DFT results

Formula, Space group, Case, Theory, Remark, Result, lab value
ellisite (Tl3AsS3), -, -, PBE, -, V/N 29 Å3/atom, volume = 26.41 Å³/atom (diffraction)
VCoSi, F-43m, -, GW (G0W0 from PBE), -, computed energy gap 0.9 eV, -
BaMo6S8, R-3, "neutral Mo monovacancy, 30-atom cell, from the pure elements", PBEsol, -, defect formation enthalpy ΔH_f 2.7 eV, -
LiGa, Fd-3m, "neutral Ga vacancy, 32-atom cell, Li-rich", r²SCAN, doubtful, defect formation enthalpy ΔH_f 0.0 eV, -
hexagonal VB2, -, -, rev-vdW-DF2, -, V/N 8 Å3/atom, volume = 7.82 Å³/atom (diffraction)
(11-20) Hg3S2Te surface, P3m1, 6.6 Å film, PBEsol, -, E_vac − E_VBM 5.3 eV, -
C, Fd-3m, -, PBE0, -, computed largest energy gap near the Fermi level 6.036 eV; computed electronic gap between occupied and empty levels 6.036 eV, band gap = 5.47 eV (diamond)
InGa2As3, Imm2, "(100) surface, 8.1 Å film", HSEsol, -, computed smallest direct gap 1.754 eV, -
Mg6S5Se, P3m1, "Sb substituting for Se, 1 in 4", SevenNet-l3i5+D3(BJ) (machine-learned potential), -, substitution energy E_sub 2.7 eV, -
(010) ordered Ta0.6Nb0.4C surface, Immm, 4.4 Å film, PBEsol, -, surface energy γ 1.9 J/m², -
AlNbO4, Cmc2_1, -, r²SCAN, -, E_form -2.9 eV/atom, -
YBi2SbS6, Cm, -, vdW-DF-C09, -, E_form -1.0 eV/atom, -
(110) HfTi2N2O surface, I4mm, 4.3 Å film, SevenNet-0 (machine-learned potential), -, surface energy γ 1.2 J/m², -
RbNaTiF6, F-43m, "(110) surface, 9.0 Å film", PBE, -, E_vac − E_VBM 8.3 eV, -
ordered Ga1.5Al0.5O3, Cm, "Pb substituting for Ga (site 2 of 3), 1 in 9", HSE06, -, computed electronic gap between occupied and empty levels 0.668 eV; max. atomic spin moment m_s 0.210 Bohr magnetons, -
(110) LiH surface, Fm-3m, 12.6 Å film, MACE-MPA-0 (machine-learned potential), -, surface energy γ 0.9 J/m², -
RuNiSi, P-62m, -, PET-OMat-S (machine-learned potential), -, V/N 13 Å3/atom, -
(0001) t-Te surface, -, 7.9 Å film, SCAN, -, electron work function 4.7 eV, Te (P3121): work function = 4.73 eV (thermal work function)
aurostibite (AuSb2), -, "Bi substituting for Sb, 1 in 16", r²SCAN, -, DOS near E_F (about ±0.4 eV) 0.404 states/eV per atom, -
CrSnO4, Cmmm, -, PBEsol, without LO-TO splitting, highest phonon wavenumber at q = 0 (without LO–TO splitting) 757 cm^-1, -
ordered Si0.5Ge0.375Sn0.125, P3m1, "P substituting for Sn, 1 in 4", LDA, -, DOS near E_F (about ±0.4 eV) 0.147 states/eV per atom, -
MoTe2, P2_1/m, -, PBE+D3(BJ), -, V/N 24 Å3/atom, MoTe2 (P63/mmc): volume = 24.96 Å³/atom (diffraction)
Cu2As, P4/nmm, -, r²SCAN+rVV10, -, DOS near E_F (about ±0.4 eV) 0.288 states/eV per atom, -
ordered Cd0.8Zn0.2S, Cm, -, PET-OMAD-S (machine-learned potential), -, V/N 24 Å3/atom, -